{"formula": "Mo₃S₅Se₃W", "sg": "P3m1, trigonal", "case": "-0.8% biaxial strain parallel to (0001)", "xc": "GFN1-xTB (tight binding)", "remark": "doubtful: it relaxed to a cell whose proportions differ from the given one's by over 8%", "calculated bandgap energy [eV]": 0.79}
{"formula": "MnSO₄ (manganous sulfate)", "sg": "Cmcm, orthorhombic", "xc": "PBE+U", "lattice parameter along the a axis [Å]": 5.317, "lattice constant b [Å]": 8.216, "lattice parameter c [Å]": 6.956, "expt.": "a = 5.267, b = 8.046, c = 6.848 Å (diffraction, on the paper's own axes)"}
{"formula": "Ga3AlSbAs3", "sg": "Cm", "xc": "AM05", "volume [Å³/atom]": 24.7}
{"formula": "InGaNSb", "sg": "Pmc21", "case": "+2% uniaxial strain along [001]", "xc": "DFT (PBEsol)", "volume [Å³/atom]": 21.2}
{"formula": "SeTeZn₂", "sg": "P3m1, trigonal", "case": "+1% biaxial strain parallel to (0001)", "xc": "PBEsol+D3", "remark": "without LO-TO splitting", "highest phonon wavenumber at q = 0 (without LO–TO splitting) [cm-1]": 233}
{"formula": "F₁₂GaRb₄V", "sg": "P3̄m1, trigonal", "case": "uniaxial strain ∥ [0001]: -3%", "xc": "r2SCAN+D3(BJ)", "strain energy [meV/atom]": 1.099, "uniaxial stress (tension positive) [GPa]": -0.773}
{"formula": "CN₂Zr₃", "sg": "Immm, orthorhombic", "case": "uniaxial strain ∥ [001]: -2%", "xc": "DFT (PBE)", "volume [Å³/atom]": 12.4}
{"formula": "CdCu₃O₄", "sg": "P3m1, trigonal", "xc": "MACE-MPA-0 (machine-learned potential)", "remark": "without LO-TO splitting", "highest phonon wavenumber at q = 0 (without LO–TO splitting) [cm-1]": 480}
{"formula": "BrCoFeP", "case": "2D slab", "xc": "DFT (PBE)", "remark": "doubtful", "WF [eV]": 4.84}
{"formula": "CCrNTi", "sg": "R3m, rhombohedral", "xc": "DFT (PBEsol)", "remark": "not the ground state", "magnetic moment per atom [μ_B/atom]": 0.38}
{"formula": "MnO₃V", "sg": "R3̄, rhombohedral", "xc": "r2SCAN meta-GGA", "magnetic moment per atom [μ_B/atom]": 0.80}
{"formula": "CoCuS₂", "sg": "R3̄m, rhombohedral", "xc": "r2SCAN meta-GGA", "hole effective mass (harmonic mean over directions) [m₀]": 0.932}